## orthorhombic TaMoGeSi3 (Amm2)
r²SCAN results
volume: 14.4 A^3/atom

## rhombohedral AgCu5AlSn (R3m)
PBE+D3(BJ) results
formation energy: 0.03 eV per atom

## monoclinic InAl7N8 (Cm)
PBEsol results
volume: 11.0 A^3/atom

## Sn2NBr, ultrathin sheet
HSE06@PBE results
ionisation energy: 5.67 eV

## HfZrGe2O8 (I-4), +1.5% biaxial strain in the (001) plane, other dimensions held
PBEsol results
remark: doubtful
directional harmonic mean hole mass ⟨1/mh*⟩⁻¹: 5.036 m_0

## tetragonal Ba2TaZrO6 (P4/mmm), under 7.5 GPa pressure
PBE+rVV10L results
DOS within ~0.2 eV of EF: 0.184 states/eV per atom

## monoclinic Ge2SSe (P21/c)
LDA (VWN) results
calculated band-gap energy: 0.80 eV
lab value: Ge2SSe (alloy, Pnma): band gap = 1.28 eV (optical absorption)

## GaAl3O6 (Pm), +2.4% biaxial strain in the (001) plane, other dimensions held
LDA results
calculated minimum vertical band gap: 2.825 eV
lab value: GaAl3O6 (alloy, R-3c): band gap = 7.88 eV (film, XPS energy-loss onset)

## hexagonal tungsten monocarbide, ε_biax = -2% in the (0001) plane
r²SCAN results
DOS within ~0.2 eV of EF: 0.141 states/eV per atom

## In3GaP2As2 (Cm), +4.5% biaxial strain in the (001) plane, other dimensions held
PBEsol results
strain energy Es: 40.61 meV/atom
average in-plane stress (σxx + σyy)/2 (tensile > 0): 5.387 GPa

## In4B4As3P5 (Pmm2)
PET-MAD-S 1.6 (machine-learned potential) results
VRH shear modulus G: 50.34 GPa
Hill-averaged Young's modulus: 128.0 GPa
Voigt-Reuss-Hill Poisson ratio ν_VRH: 0.272
theoretical Vickers hardness (Hv, empirical model): 7.601 GPa
polycrystalline P-wave velocity: 5.723 km s⁻¹
polycrystalline shear wave velocity: 3.204 km s⁻¹

## tetragonal Sr2HfZrO6 (P4/mmm)
vdW-DF-cx results
remark: doubtful: it includes the strain energy of another functional's geometry
formation energy: -3.68 eV per atom

## CoZnO2 (P3m1), P3m1 order with 50% unlike pairs
PBEsol results
lattice constant a: 3.190 Å
cell length c: 15.73 Å
D_calc: 5.616 g/cc
mean NN distance: 1.954 Å

## galena (PbS) (Fm-3m)
revPBE results
volume: 27.7 A^3/atom
lab value: volume = 25.86 Å³/atom (120 K, diffraction)

## In4Ga2NSb5 (P3m1)
r²SCAN results
DOS within ~0.4 eV of EF: 0.109 states/eV per atom

## monoclinic Se (elemental selenium) (C2/m), under 1 GPa pressure
r²SCAN results
remark: doubtful
DOS within ~0.2 eV of EF: 0.126 states/eV per atom